DFT results

r2SCAN run on NaBa3N [P63/mmc] finished: crystallographic density Dx = 3.41 g/cm3, formation energy with respect to competing phases = -29 meV atom⁻¹, crystal binding energy relative to isolated atoms = 2.79 eV/atom, DOS at the Fermi level = 0.68 per eV per atom
r2SCAN run on CuMo₃Se₃ [P6₃/m, No. 176] finished: volume = 21.6 A^3/atom
r²SCAN+U run on Cs₂MnO₃ [C2, No. 5] (remark: the magnetic order is undecided) finished: net magnetic moment μ = 0.50 Bohr magnetons per atom
r2SCAN run on Pb₂VF₆ [Fm3̄m, No. 225] (remark: the magnetic order is undecided) finished: net magnetic moment μ = 0.00 Bohr magnetons per atom
PBEsol+DMFT at 600 K with a fixed double counting run on Mg₆Ni₂₃ [Fm3̄m, No. 225], double counting: fixed, kelvin: 600 finished: magnetic-ion contribution to the states at the poorer edge of the DMFT gap (0 if there is no gap or a wide band sets it) = 0.0 %
r²SCAN+U run on Fe₂AlTiO₆ [P1, No. 1] finished: maximum local magnetic moment = 3.91 Bohr magnetons, magnetization = 0.00 T, min(E_non-FM) − EFM = -73 meV per magnetic atom
r²SCAN+U run on CoScI₄F [P4̄2c, No. 112] finished: crystallographic density Dx = 4.07 g/cm3, formation energy with respect to competing phases = 32 meV atom⁻¹
r2SCAN run on YSbOSe₂ [C2/m, No. 12] finished: formation energy from the elements = -1.83 eV/atom
PBE run on Cs₂CeI₆ [Fm3̄m, No. 225] finished: calculated band gap Eg = 0.80 eV
r²SCANh run on HgAsO₃ [P3̄1m, No. 162] finished: net magnetic moment μ = 0.00 Bohr magnetons per atom
r2SCAN run on Zr₃Rh₃Sn₂Bi [Imm2, No. 44] finished: crystallographic density Dx = 8.85 g/cm3, formation energy with respect to competing phases = 31 meV atom⁻¹, crystal binding energy relative to isolated atoms = 5.50 eV/atom, DOS at the Fermi level = 1.21 per eV per atom
r²SCAN+rVV10 run on La₂Ru [R3̄m, No. 166] finished: crystallographic density Dx = 7.00 g/cm3, crystal binding energy relative to isolated atoms = 5.27 eV/atom, DOS at the Fermi level = 0.53 per eV per atom
PBE run on La₂Rh₃Ge₅ [Ibam, No. 72], compare: mixture finished: DFT-PBE energy gap Eg = 0.00 eV [measured: band gap 0 eV (a metal, no gap)]
r2SCAN run on Ag₂Cu₇O₈ [P2/m, No. 10] finished: net magnetic moment μ = 0.00 Bohr magnetons per atom
r2SCAN run on K₉Rh₂O₉ [C2/m, No. 12] finished: net magnetic moment μ = 0.00 Bohr magnetons per atom
PBE run on zinc(II) oxide finished: modulus of elasticity in shear = 42 GPa, Young's modulus E = 113 GPa [measured: shear modulus 46.8 GPa (zincite, single crystal, 298 K), Young's modulus 123.5 GPa (ceramic, pore-free)]
r2SCAN run on RbYbLuF₆ [P3m1, No. 156] finished: formation energy from the elements = -3.90 eV/atom
r2SCAN run on La₂Al₂Si [Cmcm, No. 63] finished: bulk elastic modulus = 67 GPa
r²SCAN+U run on BeNiMnO₄ [Pnma, No. 62] finished: volume = 8.7 A^3/atom
r2SCAN run on TiGaGe [Cmcm, No. 63] finished: crystallographic density Dx = 6.66 g/cm3, formation energy with respect to competing phases = 17 meV atom⁻¹, crystal binding energy relative to isolated atoms = 4.26 eV/atom, DOS at the Fermi level = 0.50 per eV per atom
PBEsol+U+V (U and V by linear response) run on Li₂MnVF₆ [R3, No. 146], element: V finished: highest PBEsol+U+V on-site magnetic moment = 4.19 Bohr magnetons
r2SCAN run on Mg2VN3 [Cmc21] finished: formation energy from the elements = -1.16 eV/atom
r²SCAN+rVV10 run on Ru2Br3Cl12 [P-1] finished: crystallographic density Dx = 3.03 g/cm3, formation energy with respect to competing phases = 32 meV atom⁻¹, crystal binding energy relative to isolated atoms = 2.47 eV/atom, DOS at the Fermi level = 0.41 per eV per atom
r2SCAN run on Cs₂PtAs₂ [Cmcm, No. 63] finished: formation energy from the elements = -0.65 eV/atom